First-principles data

Crystal, Space group, Theory, Mean atomic volume [Å³/atom], observed
CaKH3, Pnma, HSE06, 18, -
ThBiLa3O4Te, P4/nmm, HSE06, 22, -
MgZn4O5, Imm2, r²SCAN, 12, -
AlGaY, P-6m2, r²SCAN, 21, -
Ti5CS4, R-3m, r²SCAN, 14, -
Re2TaB, Pnma, r²SCAN, 13, -
TiCuNa2O4, P-1, r²SCANh, 11, -
Hf3Se4, P63/mmc, r²SCAN+rVV10, 21, -
C10H17, P-1, HSE06+D3, 8, -
MnNb3Se6, P6322, r²SCAN, 21, -
ZrSc2, Cmcm, r²SCAN, 24, -
Re2CrMgLi2B6P12, Cm, r²SCAN, 14, -
BaTb2PdO5, Pnma, r²SCAN, 14, BaTb2PdO5 (P4/mbm): volume 14.06 Å³/atom (diffraction)
Ni2WC8N8, I4/mcm, r²SCAN, 20, -
RuBi2Te4, R-3m, r²SCAN+rVV10, 30, -
HfBaS3, P63/mmc, r²SCAN, 25, -